According to DFT (r2SCAN), GaNbMoO7 [R3] has an average volume per atom of 19.1 A^3/atom.
At the DFT-PBE level, LaSbAs [P4/nmm, no. 129] shows an average volume per atom of 27.7 A^3/atom.
At the DFT-PBE level, BaZrN2 [P4/nmm, no. 129] shows an average volume per atom of 18.4 A^3/atom.
According to DFT (r2SCAN), Na2NpF6 [P321, no. 150] has an average volume per atom of 12.5 A^3/atom.
According to DFT-PBE, Na3Te [Pm-3m, no. 221] has an average volume per atom of 28.8 A^3/atom.
According to r2SCAN+rVV10, Sr2CoMoO6 [R-3, no. 148] has an average volume per atom of 12.1 A^3/atom.
According to DFT (r2SCAN), CmTaO4 [C2/c, no. 15] has an average volume per atom of 13.1 A^3/atom.
At the DFT (r2SCAN) level, UBN2 [P21/m, no. 11] shows an average volume per atom of 14.1 A^3/atom.
According to DFT (r2SCAN), TaNbN3 [Pnma, no. 62] has an average volume per atom of 10.0 A^3/atom.
At the DFT (r2SCAN) level, Ba3MgNb2O9 [P-3m1, no. 164] shows an average volume per atom of 13.7 A^3/atom. Experiment gives Ba3MgNb2O9 (P-3m1) a volume of 13.65 Å³/atom (diffraction).
At the DFT (r2SCAN) level, Sr2GaSbO6 [I4/m, no. 87] shows an average volume per atom of 12.2 A^3/atom.
According to DFT-PBE, Nb4VRh3 [P-4m2] has an average volume per atom of 16.1 A^3/atom.
At the DFT-PBE level, BaGe(BO3)2 [R-3, no. 148] shows an average volume per atom of 12.1 A^3/atom.
At the DFT (r2SCAN) level, ZrTi4N4 [I4/m, no. 87] shows an average volume per atom of 11.1 A^3/atom.
According to DFT-PBE, CsGa3 [I-4m2] has an average volume per atom of 27.2 A^3/atom. In experiments on CsGa3 (I-4m2), the volume is 26.96 Å³/atom (diffraction).
According to DFT (r2SCAN), Th2(CN2)N2 [P-3m1, no. 164] has an average volume per atom of 16.4 A^3/atom.
According to DFT (r2SCAN), Si2CO6 [R-3m, no. 166] has an average volume per atom of 11.6 A^3/atom.
At the r2SCAN+rVV10 level, Rb2Sr(TeO3)2 [R-3m, no. 166] shows an average volume per atom of 20.1 A^3/atom.
At the DFT-PBE level, LaO2 [Pa-3, no. 205] shows an average volume per atom of 16.8 A^3/atom.
At the DFT-PBE level, DyPtAuIn [R-3m, no. 166] shows an average volume per atom of 20.6 A^3/atom.
According to DFT (r2SCAN), PdHg [Pnma, no. 62] has an average volume per atom of 18.4 A^3/atom. Experiment gives PdHg (P4/mmm) a volume of 16.91 Å³/atom (diffraction).
According to DFT (r2SCAN), CuZn2GaSe4 [I-4, no. 82] has an average volume per atom of 22.3 A^3/atom.
According to hybrid DFT (HSE06), Mn3O4 [I41/amd] has an average volume per atom of 11.2 A^3/atom. In experiments on it, the volume is 11.22 Å³/atom (diffraction).
At the DFT (r2SCAN) level, Hf2Au [I4/mmm, no. 139] shows an average volume per atom of 20.3 A^3/atom. As measured, it has a volume of 20.19 Å³/atom (diffraction).
At the DFT (r2SCAN) level, CeReFeB6 [Imm2, no. 44] shows an average volume per atom of 9.5 A^3/atom.
At the DFT (r2SCAN) level, MnPb4 [P-3m1, no. 164] shows an average volume per atom of 28.2 A^3/atom.
According to DFT (r2SCAN), Ba2AlSi3 [P6/mmm, no. 191] has an average volume per atom of 26.3 A^3/atom.
At the hybrid DFT (HSE06) level, Li2SrSn [P63mc] shows an average volume per atom of 27.4 A^3/atom.
At the r2SCAN+U level, Li4Co3O2(PO4)2 [C2, no. 5] shows an average volume per atom of 11.0 A^3/atom.
According to DFT (r2SCAN), MnCr2SbTe2 [P-3m1, no. 164] has an average volume per atom of 23.3 A^3/atom.
At the r2SCAN+U level, KVTcO5 [P21/m, no. 11] shows an average volume per atom of 14.3 A^3/atom.
At the DFT (r2SCAN) level, HfSeS [R3m] shows an average volume per atom of 25.6 A^3/atom.